Computed values

At the hybrid DFT (HSE06) level, Al<sub>3</sub>Rh<sub>5</sub> [Cmmm, no. 65] shows a volume of 13.4 Å³ per atom.

According to PBEsol+D3(BJ), AlInS<sub>2</sub>Te<sub>2</sub>Zn [C2, no. 5] has a volume of 25.9 Å³ per atom.

According to Hartree-Fock+SOC, TaP (tantalum phosphide) [I4<sub>1</sub>md, no. 109] (+1% uniaxial strain along [001]) has a volume of 16.5 Å³ per atom.

At the HSE06+D3(BJ) level, C<sub>6</sub>H<sub>10</sub>N<sub>2</sub>O<sub>4</sub> [Ibam, no. 72] (at 4.5 GPa) shows a volume of 7.0 Å³ per atom. When C6H10N2O4 (Ibam) at ambient pressure is measured, the volume is 8.17 Å³/atom (293 K, diffraction).

At the rev-vdW-DF2 level, Cl<sub>2</sub>O [I4<sub>1</sub>/amd, no. 141] (at 2 GPa) shows a volume of 18.6 Å³ per atom.

According to hybrid DFT (HSE06), Sc<sub>2</sub>S<sub>3</sub> (scandium(III) sulfide) [Fddd, no. 70] (at 1.5 GPa) has a volume of 20.8 Å³ per atom.

According to rVV10, C<sub>7</sub>H<sub>8</sub>N<sub>4</sub>Te [P2<sub>1</sub>, no. 4] (remark: doubtful: the cell isn't fully relaxed) has a volume of 10.9 Å³ per atom.

According to DFT (PBEsol), LuWN3 [R3c] has a volume of 11.9 Å³ per atom.

According to DFT (PBEsol), Ag<sub>4</sub>Co<sub>3</sub>Cu [P2/m, no. 10] has a volume of 13.8 Å³ per atom.

At the DFT (PBEsol) level, ordered WAl<sub>0.5</sub>In<sub>0.5</sub>O<sub>4</sub> [Cm, no. 8] shows a volume of 10.9 Å³ per atom.

According to DFT (PBEsol), AsBaFHg [P4/nmm, no. 129] (at 4.5 GPa) has a volume of 21.1 Å³ per atom.

At the DFT (r2SCAN) level, GeO<sub>6</sub>PbSe [P312, no. 149] (-1.5% uniaxial strain along [0001]) shows a volume of 12.7 Å³ per atom.

According to PET-OMAD-S (machine-learned potential), Cs<sub>2</sub>O<sub>2</sub>Pb [P-1, no. 2] has a volume of 27.9 Å³ per atom.

According to DFT (r2SCAN), Ag<sub>4</sub>Cu<sub>10</sub>NiPt [Pm, no. 6] (+1.5% uniaxial strain along [001]) has a volume of 13.3 Å³ per atom.

According to DFT (r2SCAN), K2AlInSb2 [Cm] has a volume of 34.7 Å³ per atom.

At the DFT (PBEsol) level, AsCaInS [R3m, no. 160] shows a volume of 29.6 Å³ per atom.

According to DFT (PBEsol), FeGe<sub>2</sub>Sc<sub>2</sub>Zn<sub>4</sub> [I4/mmm, no. 139] (spins alternating (110) planes) has a volume of 16.4 Å³ per atom.

According to SevenNet-l3i5 (machine-learned potential), InCuTiCl6 [P312] has a volume of 27.3 Å³ per atom.

According to SevenNet-0 (machine-learned potential), CuIn<sub>2</sub>NiRh [P3m1, no. 156] (at 3 GPa) has a volume of 16.5 Å³ per atom.

According to OFR2, NbO (niobium monoxide) [P4/nmm, no. 129] has a volume of 11.4 Å³ per atom. In experiments on NbO (Pm-3m), the volume is 12.44 Å³/atom (diffraction).

At the DFT (r2SCAN) level, ordered In<sub>0.625</sub>Al<sub>0.375</sub>As<sub>0.625</sub>Sb<sub>0.375</sub> [R3m, no. 160] shows a volume of 28.7 Å³ per atom.

At the MACE-MPA-0 (machine-learned potential) level, Nb<sub>10</sub>V [C2/m, no. 12] (remark: doubtful: it relaxed to a cell whose proportions differ from the given one's by over 8%) shows a volume of 17.9 Å³ per atom.

At the DFT (r2SCAN) level, ordered ZnS<sub>0.5</sub>Te<sub>0.5</sub> [R3m, no. 160] shows a volume of 24.0 Å³ per atom.

At the DFT (PBEsol) level, A15 CoV<sub>3</sub> (-2% biaxial strain in the (110) plane) shows a volume of 11.8 Å³ per atom.

At the DFT (LDA) level, Rh<sub>3</sub>V [Pm-3m, no. 221] (+0.8% biaxial strain in the (111) plane) shows a volume of 13.1 Å³ per atom. In experiments on unstrained Rh3V (Pm-3m), the volume is 13.66 Å³/atom (diffraction).

According to DFT (PBEsol), Mn<sub>6</sub>PdRu [Pm-3, no. 200] (remark: not the ground state) has a volume of 11.6 Å³ per atom.

According to DFT (r2SCAN), RbMgBiCl6 [P312] (at 1.5 GPa) has a volume of 29.4 Å³ per atom.

According to r2SCAN+D3(BJ), ScOF (scandium oxyfluoride) [Pmmn, no. 59] has a volume of 11.5 Å³ per atom. Experiment gives ScOF (P21/c) a volume of 11.46 Å³/atom (diffraction).

According to DFT (PBEsol), BrCdCl<sub>2</sub>K [P4/mmm, no. 123] has a volume of 29.0 Å³ per atom.

At the rVV10 level, C<sub>6</sub>N<sub>6</sub>O<sub>3</sub> [P2<sub>1</sub>, no. 4] shows a volume of 12.7 Å³ per atom.

According to DFT (r2SCAN), ZnS (zinc sulfide) [P6<sub>3</sub>mc, no. 186] (+1.2% uniaxial strain along [11-20]) has a volume of 19.7 Å³ per atom. In experiments on unstrained ZnS (8-layer polytype, P63mc), the volume is 19.71 Å³/atom (diffraction).

At the r2SCAN+D3(BJ) level, ordered Sb<sub>2</sub>AsTe<sub>0.5</sub>S<sub>1.5</sub> [Cm, no. 8] (+1.6% uniaxial strain along [010]) shows a volume of 26.1 Å³ per atom.